First-principles data

* tetragonal ZrTiO4 (zirconium titanate) (space group I4_1/amd): revPBE (remark: doubtful: it includes the strain energy of another functional's geometry) formation energy from the elements -3.0 eV/atom; vs lab value: ZrTiO4 (orthorhombic alpha-PbO2 type, disordered, Pbcn): formation enthalpy = -2015 kJ/mol, or -3.481 eV/atom (powder, 298 K, oxide-melt solution calorimetry with tabulated oxide enthalpies)
* SrCa5SnGeO2 (space group Amm2): PBE (remark: doubtful: it includes the strain energy of another functional's geometry) formation energy from the elements -1.5 eV/atom